Simulation summary

[r²SCAN+D3(BJ)] Sn2SiS2Se4 (P3m1), at 2 GPa: average volume per atom = 22.2 Å³ per atom
[SevenNet-0 (machine-learned potential)] EuAgSeF (P4/nmm): average volume per atom = 20.2 Å³ per atom [experiment: volume 19.89 Å³/atom (293 K, diffraction)]
[DFT-HSE06] SiGe4C (P3m1, trigonal): average volume per atom = 18.7 Å³ per atom
[DFT-PBEsol] BaPtSb2 (P2/m, monoclinic): average volume per atom = 28.1 Å³ per atom